r²SCAN0 run on Sr2CdBi2 in Cmc2_1, at the lattice parameters of Sr2MgBi2 finished: computed minimum direct band gap = 1.236 eV
r²SCAN+D4 run on Rb2Ca2SbBi in P4mm, -3% uniaxial strain along [100] finished: atomic volume = 40.9 Å3/atom
SCAN run on layered hexagonal MgMoN2, under biaxial strain of +1.6% in the (11-20) plane finished: strain energy = 8.850 meV/atom, ⟨σ_∥⟩ (tension positive) = 9.078 GPa
HSE06 hybrid DFT run on CdZn3S2Te2 in Pm finished: atomic volume = 25.7 Å3/atom
revTPSS run on BaSi2 (barium silicide) in P6/mmm, +1% uniaxial strain parallel to [11-20] finished: atomic volume = 24.5 Å3/atom; vs experimental value: unstrained BaSi2 (P6/mmm): volume = 26.87 Å³/atom (diffraction)
r2SCAN meta-GGA run on MnSi2 (manganese disilicide) in P6_222 finished: atomic volume = 11.5 Å3/atom
PET-MAD-S 1.6 (machine-learned potential) run on BeZnGeTe4 in I-4 finished: atomic volume = 28.7 Å3/atom
DFT (PBEsol) run on CsRb3Tl2Ag2Te4 in Pm finished: hole effective mass (harmonic mean over directions) = 1.058 m_e, Hill shear modulus = 7.67 GPa, E_VRH = 20.31 GPa, Poisson's ratio from the Hill-averaged bulk and shear moduli = 0.325, polycrystalline longitudinal elastic wave velocity v_l = 2.287 km s⁻¹
DFT (PBEsol) run on Zr2TiN3 in Immm finished: bulk elastic modulus = 271 GPa
DFT-LDA run on NiAs-type BaO in P63/mmc finished: atomic volume = 19.6 Å3/atom
r2SCAN meta-GGA run on InGa5PSb5 in P3m1 finished: atomic volume = 28.4 Å3/atom
DFT (PBEsol) run on LaYO4 in P1 finished: computed bandgap = 2.31 eV
PBEsol on HSE06 bands + spin-orbit coupling run on GaBNP in P3m1, -4.5% biaxial strain in the (10-10) plane finished: orientation-averaged electron mobility at 300 K = 869.2 cm² V⁻¹ s⁻¹, electron mobility (strain-plane average, 300 K) = 850.4 cm² V⁻¹ s⁻¹, electron mobility perpendicular to the strained plane at 300 K = 906.9 cm² V⁻¹ s⁻¹, Tr(μ_h)/3 at T = 300 K = 302.8 cm² V⁻¹ s⁻¹, average hole mobility in the strained plane at 300 K = 341.6 cm² V⁻¹ s⁻¹, μ_h (300 K, perpendicular to the strained plane) = 225.3 cm² V⁻¹ s⁻¹
optPBE-vdW run on rock-salt magnesium monoxide, +0.75% uniaxial strain parallel to [111] finished: atomic volume = 9.6 Å3/atom; vs experimental value: unstrained MgO (Fm-3m): volume = 9.34 Å³/atom (296 K, diffraction)
optB86b-vdW run on Ni4NbWAl6 in C2/m (remark: doubtful: it includes the strain energy of another functional's geometry) finished: heat of formation = -0.36 eV per atom
r²SCAN+D3(BJ) run on KCaClBr2 in Cmcm finished: heat of formation = -2.49 eV per atom
MACE-MPA-0 (machine-learned potential) run on Al3InS6 in Cm, +1% biaxial strain in the (001) plane finished: strain energy = 1.134 meV/atom, ⟨σ_∥⟩ (tension positive) = 0.682 GPa
DFT (PBEsol) run on Mg4Au4GaSn3 in P-43m finished: heat of formation = -0.45 eV per atom
r2SCAN meta-GGA run on Co2PtNiAlSi in I2_12_12_1, under biaxial strain of -1.5% in the (100) plane finished: atomic volume = 13.1 Å3/atom
MACE-MPA-0 (machine-learned potential) run on TaVNbRu in P4mm finished: bulk elastic modulus = 227 GPa
r2SCAN meta-GGA run on CdAl2Se4 (cadmium aluminum selenide) in Cccm (remark: without LO-TO splitting) finished: highest Γ-point phonon frequency = 425 cm⁻¹
HSE06+D3 run on TeS2 (tellurium disulfide) in R-3m, under biaxial strain of -3% in the (0001) plane finished: computed minimum direct band gap = 1.215 eV, strain energy = 17.85 meV/atom, ⟨σ_∥⟩ (tension positive) = -4.056 GPa
HSE06 hybrid DFT run on TiOs2Ge in Fm-3m (remark: doubtful) finished: computed bandgap = 0.65 eV
SevenNet-0 (machine-learned potential) run on In3GaP2Sb2 in R3m finished: lowest zone-center optical phonon frequency (negative if imaginary) = 29.54 cm⁻¹
r²SCAN+D3(BJ)-ATM run on B-ditantalum pentoxide in C2/c finished: heat of formation = -3.10 eV per atom; vs experimental value: Ta2O5 (phase not stated): formation enthalpy = -486 kcal/mol, or -3.011 eV/atom (298 K)
r2SCAN meta-GGA run on Al4P2AsSb in Pmm2, at 2 GPa finished: lattice constant a = 3.993 angstrom, b lattice parameter = 7.998 angstrom, lattice parameter c = 5.643 angstrom, mass density = 3.377 g/cm^3, average nearest-neighbor distance ⟨d_NN⟩ = 2.416 angstrom, minimum distance from As to its nearest neighbors = 2.418 angstrom
HSE06 hybrid DFT run on BaTa2O6 (barium metatantalate) in P-31m, under biaxial strain of +1.5% in the (11-20) plane finished: computed bandgap = 5.90 eV; vs experimental value: unstrained BaTa2O6 (orthorhombic): band gap = 4.1 eV
rMS-RPBEl run on Ga2O3 (gallium sesquioxide) in R-3, at 3 GPa finished: atomic volume = 10.3 Å3/atom; vs experimental value: Ga2O3 (C2/m) at ambient pressure: volume = 10.44 Å³/atom (273 K, diffraction)
DFT (PBEsol) run on Sr2LaHfO6 in C2/m finished: heat of formation = -3.01 eV per atom
r2SCAN meta-GGA run on Mn2Al2Ge in P-3m1 finished: lowest zone-center optical phonon frequency (negative if imaginary) = 73.90 cm⁻¹
r²SCAN+rVV10 run on LaFBr2 in P6_3/mmc, -1.5% uniaxial strain parallel to [11-20] finished: atomic volume = 26.6 Å3/atom
PET-OMat-S (machine-learned potential) run on MgCu2GeSe4 in I-42m, -3% uniaxial strain parallel to [001] finished: strain energy = 2.258 meV/atom, σ (uniaxial, tension positive) = -0.981 GPa